Computed values

1. La4FeSb2S10 [Pbcm]: DFT-LDA volume 20.9 Å³/atom [measured: volume 22.43 Å³/atom (293 K, diffraction)]
2. rock-salt NaF [Fm-3m]: RPBE P-wave velocity 5.36 km/s, shear-wave speed 3.20 km/s, T$_{Debye}$ 438 K [measured: longitudinal speed of sound 5.67 km/s (298 K), transverse speed of sound 3.33 km/s (isotropic speed), Debye temperature 492 K (NaCl structure, 298 K, from elastic constants)]
3. CsCl-type TlCl: GGA-PBEsol ε$_{s}$ 57.7 [measured: static permittivity 31.9 (CsCl type, infrared reflectivity oscillator fit)]
4. orthorhombic Mo$_{2}$C: LAK lattice constant a 4.760 Å, b-axis lattice constant 6.106 Å, unit cell dimension c 5.250 Å [measured: a = 4.737, b = 6.032, c = 5.202 Å (powder XRD, on the paper's own axes)]
5. CsCl-type CsBr: AM05 volume 40.8 Å³/atom
6. YBCO-124 (Ba2YCu4O8): DFT-LDA rigidity modulus μ of the isotropic aggregate 53.6 GPa, polycrystalline Young's modulus E 142 GPa, Poisson's ratio (polycrystalline average) 0.328, elastic stiffness constant C$_{11}$ 307 GPa, elastic stiffness constant C$_{12}$ 97.4 GPa, elastic stiffness constant C$_{13}$ 128 GPa
7. cubic CeOs$_{4}$P$_{12}$ [Im$\bar{3}$]: GGA-PBEsol volume 15.3 Å³/atom
8. orthorhombic CoP [Pnma]: r²SCAN+D3 Co spin magnetic moment m$_{s}$ 0.30 μB
9. layered LiCoO2 [R-3m]: LAK, Reuss's bound, as under hydrostatic pressure bulk elastic modulus 153 GPa [measured: bulk modulus 149 GPa (powder, high-pressure X-ray diffraction)]
10. AuCu3-type LuPd$_{3}$: OFR2 volume 16.3 Å³/atom [measured: volume 16.35 Å³/atom (diffraction)]
11. MnSiO$_{3}$ clinopyroxene: r²SCAN+D3 (remark: D3 may have made this false) volume 11.3 Å³/atom [measured: volume 11.39 Å³/atom (diffraction)]
12. cubic CsSnCl$_{3}$: r²SCANh calculated minimum direct band gap 1.35 eV [measured: band gap 2.83 eV (cubic perovskite, powder, 300 K, UV-visible diffuse reflectance)]
13. orthorhombic Cs$_{2}$Sb [Pnma]: vdW-DF2 lattice constant a 16.939 Å, b-axis lattice constant 6.588 Å, unit cell dimension c 11.575 Å [measured: a = 15.985, b = 6.319, c = 10.995 Å (diffraction, on the paper's own axes)]
14. chalcopyrite ZnSnAs2 [I-42d]: r²SCAN+D3 lattice constant a 5.832 Å, unit cell dimension c 11.705 Å [measured: a = 5.851, c = 11.704 Å (chalcopyrite, 298 K)]
15. trigonal Co$_{4}$Nb$_{2}$O$_{9}$ [P$\bar{3}$c1]: HSE lattice constant a 5.169 Å, unit cell dimension c 14.094 Å [measured: a = 5.177, c = 14.168 Å (diffraction)]
16. antigorite m = 17 (Mg$_{48}$Si$_{34}$O$_{85}$(OH)$_{62}$): HSE06+D3 calculated band gap 6.39 eV
17. trigonal Pt$_{2}$Al$_{3}$ [P$\bar{3}$m1]: BLYP volume 16.9 Å³/atom
18. chalcopyrite CuFeS$_{2}$: GGA-PBE volume 18.0 Å³/atom [measured: volume 18.22 Å³/atom (diffraction)]
19. orthorhombic CaMn$_{2}$O$_{4}$ [Pbcm]: optB86b-vdW enthalpy of formation -2.31 eV per atom
20. rock-salt PbTe: r²SCAN+D3 enthalpy of formation -0.49 eV per atom [measured: formation enthalpy -73.2 kJ/mol (B1, 298 K)]
21. Co2SiO4 [Pnma]: rev-vdW-DF2 volume 10.3 Å³/atom [measured: volume 10.54 Å³/atom (diffraction)]
22. tetragonal zircon BiVO$_{4}$ [I4$_{1}$/amd]: vdW-DF-cx volume 14.3 Å³/atom [measured: volume 14.63 Å³/atom (diffraction)]
23. rhombohedral Sc$_{3}$CrO$_{6}$ [R$\bar{3}$]: vdW-DF-cx volume 11.2 Å³/atom
24. tetragonal Ti$_{2}$Ag [I4/mmm]: r²SCAN atomization energy per atom 4.11 eV per atom
25. orthorhombic LaAu [Pnma]: r²SCAN+D4 enthalpy of formation -0.88 eV per atom
26. rock-salt EuTe: GGA-PBEsol enthalpy of formation -1.70 eV per atom [measured: formation enthalpy -389.9 kJ/mol, or -2.021 eV/atom]
27. orthorhombic PrScO$_{3}$ [Pnma]: GGA-PBE enthalpy of formation -3.43 eV per atom
28. YVO4 [I41/amd]: r²SCANh ε$_{s}$ 10.9 [measured: static permittivity 11.03 (polycrystal, microwave TE01δ resonator)]
29. Lu5Ge3 [P63/mcm]: r²SCAN lattice constant a 8.279 Å, unit cell dimension c 6.233 Å [measured: a = 8.24, c = 6.17 Å (hexagonal)]
30. rutile NiF2 [P42/mnm]: rev-vdW-DF2 rigidity modulus μ of the isotropic aggregate 37.8 GPa, polycrystalline Young's modulus E 102 GPa, Poisson's ratio (polycrystalline average) 0.353, elastic stiffness constant C$_{11}$ 133 GPa, elastic stiffness constant C$_{12}$ 111 GPa, elastic stiffness constant C$_{13}$ 89.5 GPa [measured: shear modulus 45.9 GPa, Poisson's ratio 0.331 (rutile, 300 K, Hill average from single-crystal elastic constants, ultrasonic pulse), C11 145 GPa (300 K, ultrasonic pulse superposition), C12 110.4 GPa (300 K, ultrasonic pulse superposition), C13 90.9 GPa (300 K, ultrasonic pulse superposition)]
31. B1 LaS: vdW-DF-cx enthalpy of formation -2.28 eV per atom [measured: formation enthalpy -455 kJ/mol (298 K, thermochemical tables)]
32. delafossite CuCrO$_{2}$: SCAN (remark: in its own antiferromagnetic order) magnetic moment per atom 0.00 μB/atom